Simulation summary

Q: What does DFT-HSE06 give for BaAgAs(11-20) (P6_3/mmc, No. 194) (4.6 Å thin film)?
A: The calculated E_g (direct) is 1.332 eV.

Task: estimate the DFT (LDA) result for Sn4GeSeTe4(11-20) (R3m, No. 160) (6.6 Å thin film).
Answer: calculated E_g (direct) 0.617 eV

Task: estimate the DFT-PBEsol result for SnIrO4(110) (I4_1md, No. 109) (9.3 Å thin film) (remark: doubtful: the gap is so narrow that the bands may be crossed or inverted).
Answer: calculated E_g (direct) 0.178 eV

Q: What does DFT-HSE06 give for the (11-20) surface of wurtzite AlAs (P63mc) (12.0 Å film)?
A: The calculated E_g (direct) is 2.286 eV.
As measured, bulk AlAs (zincblende, F-43m) has a smallest direct gap of 3.02 eV (300 K, earlier measurement quoted from literature).

Q: What does DFT-PBE give for lithium indium diselenide (Pna2_1, No. 33)?
A: The calculated E_g (direct) is 1.628 eV.
Experimentally, it has a band gap of 2.83 eV (298 K).

Task: estimate the DFT-HSE06 result for BiSbTe3 (R3m, No. 160).
Answer: calculated E_g (direct) 0.324 eV

Q: What does DFT-HSE06 give for CdHgTe2(11-20) (R3m, No. 160) (9.4 Å thin film)?
A: The calculated E_g (direct) is 1.546 eV.

Task: estimate the HSE06@PBE result for the (110) surface of zinc-blende SiGe (F-43m) (6.0 Å film, hydrogen-capped).
Answer: calculated E_g (direct) 2.171 eV

Task: estimate the HSE06@PBE result for a film, in (100) orientation, of SnSiO4 (thickness t ≈ 9 Å (ordered-cell indices), Se substitution at the outermost O sites).
Answer: calculated E_g (direct) 0.912 eV

Q: What does DFT-PBE give for B-type scandium oxide(100) (C2/m, No. 12) (17.2 Å thin film)?
A: The calculated E_g (direct) is 3.538 eV.
Measurements on bulk Sc2O3 (Ia-3) find a band gap of 6.0 eV (approximate).

Task: estimate the HSE06@PBE result for B1 calcium selenide(001) (8.8 Å thin film).
Answer: calculated E_g (direct) 3.337 eV
Measurements on bulk CaSe (Fm-3m) find a smallest direct gap of 4.9 eV.

Q: What does HSE06@PBE give for CdP2SnS6 (R-3, No. 148)?
A: The calculated E_g (direct) is 2.146 eV.

Q: What does DFT-PBE give for alpha-sodium metavanadate(001) (11.1 Å thin film)?
A: The calculated E_g (direct) is 3.001 eV.
Measurements on bulk NaVO3 (C2/c) find a band gap of 3.1 eV (powder, 295 K, diffuse reflectance).

Task: estimate the HSE06@PBE result for the (110) surface of LiI (Fm-3m) (4.3 Å film).
Answer: calculated E_g (direct) 4.785 eV
Measurements on bulk LiI (rock salt, Fm-3m) find a band gap of 6.1 eV (mostly low-temperature values).

Q: What does PBE0@PBE give for a sheet of In2SeS (R3m) (1 layer)?
A: The calculated E_g (direct) is 3.291 eV.

Q: What does PBE0@PBE give for HfZr4O10(100) (I4/m, No. 87) (8.0 Å thin film)?
A: The calculated E_g (direct) is 3.131 eV.

Task: estimate the DFT-HSE06 result for the (001) surface of HfZr3O8 (Immm) (6.9 Å film).
Answer: calculated E_g (direct) 5.298 eV

Q: What does DFT (LDA) give for SnGe4STe4 (Cm)?
A: The calculated E_g (direct) is 0.365 eV.

Q: What does MS2 give for GeSiO4 (Cmmm)?
A: The calculated E_g (direct) is 3.501 eV.

Q: What does optB88-vdW give for an ultrathin sheet of boron nitride (Fmm2, No. 42) (number of layers: 3)?
A: The calculated E_g (direct) is 4.282 eV.
Experiment gives BN (hexagonal (layered), P63/mmc) a smallest direct gap of 6.42 eV (film, 300 K, photocurrent excitation spectroscopy).

Task: estimate the DFT-PBE result for LiBC5(010) (Amm2, No. 38) (7.6 Å thin film).
Answer: calculated E_g (direct) 1.603 eV

Task: estimate the HSE06@PBE result for Ga3PAs2 (Imm2, No. 44).
Answer: calculated E_g (direct) 1.682 eV

Q: What does DFT-PBEsol give for zinc metasilicate(001) (C2/m, No. 12) (11.0 Å thin film)?
A: The calculated E_g (direct) is 2.919 eV.

Task: estimate the DFT-r2SCAN result for zirconium germanate(010) (Cmmm, No. 65) (10.1 Å thin film).
Answer: calculated E_g (direct) 1.317 eV

Task: estimate the HSE06@PBE result for the (11-20) surface of Cd2SeTe (P3m1) (9.1 Å film).
Answer: calculated E_g (direct) 2.095 eV

Q: What does rSCAN give for diamond cubic silicon(311) (Fd-3m, No. 227) (slab thickness 9.8 Å, H-passivated)?
A: The calculated E_g (direct) is 1.688 eV.
As measured, bulk Si (Fd-3m) has a smallest direct gap of 3.5 eV (approximate value).

Q: What does DFT-r2SCAN give for vacancy-ordered double perovskite rubidium hexachlorostannate(111) (Fm-3m, No. 225) (17.5 Å thin film)?
A: The calculated E_g (direct) is 3.184 eV.
Experimentally, bulk Rb2SnCl6 (Fm-3m) has an optical gap of 4.42 eV (powder, diffuse reflectance).

Task: estimate the DFT-PBE result for the (111) surface of cuprite (cuprous oxide) (7.5 Å thin film).
Answer: calculated E_g (direct) 0.569 eV
When bulk Cu2O (cuprite, Pn-3m) is measured, the band gap is 2.17 eV.

Task: estimate the DFT-HSE06 result for an ultrathin sheet of rhombohedral antimony selenide (number of layers: 3).
Answer: calculated E_g (direct) 0.384 eV
Experimentally, bulk Sb2Se3 (orthorhombic, Pnma) has a smallest direct gap of 1.17 eV (298 K).

Task: estimate the DFT-HSE06 result for the (010) surface of ScInS3 (Cm) (7.6 Å film).
Answer: calculated E_g (direct) 2.530 eV

Q: What does HSE06@PBE give for the (100) surface of Al3PAs2 (I-4m2) (3.9 Å film)?
A: The calculated E_g (direct) is 2.948 eV.

Task: estimate the DFT-PBEsol result for pyrite-type CdS2(001) (6.3 Å thin film).
Answer: calculated E_g (direct) 1.564 eV